DFT results

Compound	Symmetry	System	Functional	Remark	Result	experiment
NiPtFeMn	#160	-	DFT (LDA)	not the ground state	spin polarisation near the Fermi level -14.01 %; largest spin moment on one atom 2.412 μB	-
Bi₂SeTe₂	-	ultrathin sheet, bilayer, one layer rotated by 180°, Te directly above Se	HSEsol	doubtful	ionization energy 6.19 eV	-
Sb₂SeTe₂	-	ultrathin sheet, bilayer, one layer rotated by 180°, Se directly above Te	PBE+D3	-	calculated band gap 0.41 eV	-
YLaGe₄	#191	(1+1) SL	DFT-PBEsol	-	calculated band gap 0.00 eV	-
InBSb₂	#115	-	DFT-PBEsol	-	density of states within about 0.4 eV of the Fermi level 0.177 states/eV per atom	-
AlCuPtAg	#123	(2+2) SL	DFT-PBE	-	calculated band gap 0.00 eV	-
ordered Zr₀.₅Ti₀.₅S₂	#164	-	PBE+D3(BJ)	-	elastic constant C44 15.69 GPa; Poisson's ratio (Hill average) 0.197	-
LiAg	R-3m	1 + 1 superlattice	DFT-PBE	-	resistivity times mean free path, ρλ (along c) 11.14 10⁻¹⁶ Ω m²	-
Ga₃SbPAs	#25	(1+1) SL	PET-OMat-S (machine-learned potential)	-	formation energy -0.25 eV per atom	-
Zn₂C₂Co₃Ni₃	#166	(2+2) SL	DFT-PBE	-	magnetic moment 0.03 μB per atom	-
Nb₂ScLaO₈	#82	-	revPBE	doubtful: it includes the strain energy of another functional's geometry	formation energy -2.88 eV per atom	-
ordered SnSSe₀.₂₅Te₀.₇₅	#8	-	SevenNet-0 (machine-learned potential)	-	bulk modulus 25 GPa	-
Sn2Ge2S4Se3Te	P3m1	2 + 2 superlattice	r2SCAN+rVV10	doubtful: it includes the strain energy of another functional's geometry	formation energy -0.28 eV per atom	-
H₂Cd₂O₂BrCl	#156	(1+1) SL	DFT-PBEsol	-	density 5.049 g/cm³; mean distance to the nearest neighbour 1.739 Å; lattice constant a 3.697 Å; lattice constant c 10.40 Å; mean distance from Cl to its 6 nearest neighbours 2.693 Å; mean distance from Br to its 6 nearest neighbours 2.787 Å	-
vacancy-ordered double perovskite rubidium hexachlorostannate	-	-	DFT-r2SCAN	doubtful: it includes the strain energy of another functional's geometry	formation energy -1.76 eV per atom	formation enthalpy = -1529 kJ/mol (powder, 298 K, solution calorimetry)
SnGe3S2TeSe	Pm	1 + 1 superlattice	DFT (LDA)	-	hole mass (harmonic mean over directions) 0.589 m_e	-